Eu1 Ga1 Rh1 [P4/nmm] by MACE-MPA-0 (machine-learned potential) -> mean atomic volume 22.2 A^3/atom
Ga3 P4 Sb1 [P3m1] by GFN1-xTB (tight binding) -> mean atomic volume 23.6 A^3/atom
O8 Ta2 Ti1 V1 [Imm2] by MACE-MPA-0 (machine-learned potential) -> mean atomic volume 11.7 A^3/atom
CuAu-type CuInS2, -1% (001) biaxial strain by BEEF-vdW -> mean atomic volume 22.1 A^3/atom; vs expt.: unstrained CuInS2 (I-42d): volume = 21.04 Å³/atom (diffraction)
Li3PSe4 [Pmn21], at 1.5 GPa by PBEsol -> mean atomic volume 21.5 A^3/atom
O8 Sn1 Ti3 [C222] by BEEF-vdW -> mean atomic volume 12.5 A^3/atom
Ag1 Au2 Mg2 Zn1 Zr2 [P-4m2] by PET-MAD-S 1.6 (machine-learned potential) -> mean atomic volume 18.5 A^3/atom
Al1 Ti1 W1 [I4mm] by rev-vdW-DF2 -> mean atomic volume 15.9 A^3/atom
Bi2 O4 Sr1 [R-3m], uniaxially strained by +4.5% along [11-20] by CHGNet 0.3.0+D3(BJ) (machine-learned potential) -> mean atomic volume 18.5 A^3/atom
TiSnPtSe6 [P3m1], +2.4% biaxial strain in the (0001) plane by r²SCAN+D3(BJ) -> mean atomic volume 23.7 A^3/atom
RbAsSe3 [Immm] by PBEsol -> mean atomic volume 30.1 A^3/atom
Cd1 Cs1 Cu1 S2 [Cmme] by HSE06 -> mean atomic volume 28.1 A^3/atom
Au2 Nb2 V1 [Fmmm] by PET-OMAD-S (machine-learned potential) -> mean atomic volume 16.4 A^3/atom
Mg1 Sb2 Sr2 [Cmc21], uniaxially strained by -1.6% along [001] by AM05 -> mean atomic volume 33.2 A^3/atom
BaSrCa2P2O [I4mm], -1% uniaxial strain along [001] by PBEsol -> mean atomic volume 23.7 A^3/atom
Cl6 Li1 Na2 Rh1 [R3], uniaxially strained by +0.8% along [0001] by vdW-DF -> mean atomic volume 25.2 A^3/atom
In4GeBi2S [I-42m] by r²SCAN+D3(BJ)-ATM -> mean atomic volume 32.6 A^3/atom
Be1 Se2 Zn1 [R3m], uniaxially strained by +2% along [0001] by r2SCAN -> mean atomic volume 20.2 A^3/atom
Au2 In1 Pd1 [Fm-3m] by LAK -> mean atomic volume 19.1 A^3/atom
chalcopyrite Ga0.5Al0.5P, +3% (001) biaxial strain by GFN1-xTB (tight binding) -> mean atomic volume 22.5 A^3/atom
Cd1 Ga1 Ni2 [P4/mmm] by WC -> mean atomic volume 13.2 A^3/atom
Hf1 Se4 Sr2 [Pbam] by PET-OMat-S (machine-learned potential) -> mean atomic volume 28.8 A^3/atom
Rh6 V1 W1 [P4/mmm] by LDA -> mean atomic volume 13.4 A^3/atom
Co1 Ta5 [C2/m] by HISS -> mean atomic volume 16.7 A^3/atom
Ir3 Ni1 Ru2 Sc6 [C2/m] by PBEsol -> mean atomic volume 15.9 A^3/atom
Cu2 K1 Na1 Se2 [P-3m1] by r²SCAN+D3(BJ) -> mean atomic volume 21.2 A^3/atom
Ag1 F6 Se1 [Fm-3m] by r2SCAN -> mean atomic volume 17.8 A^3/atom
tetragonal SiS2 [I-42d], +0.8% biaxial strain in the (001) plane by MS-PBEl -> mean atomic volume 23.7 A^3/atom; vs expt.: unstrained SiS2 (I-42d): volume = 21.34 Å³/atom (diffraction)
As2 Mg1 O6 [P-31m] by PET-OMAD-S (machine-learned potential) -> mean atomic volume 10.3 A^3/atom
rock-salt PbSe [Fm-3m] by B3LYP -> mean atomic volume 31.2 A^3/atom; vs expt.: volume = 28.45 Å³/atom (120 K, diffraction)
Y3InN [Pm-3m], +2.25% biaxial strain in the (001) plane by BEEF-vdW -> mean atomic volume 23.2 A^3/atom
B1 Ca1 Pd3 [P4mm] by optPBE-vdW -> mean atomic volume 16.1 A^3/atom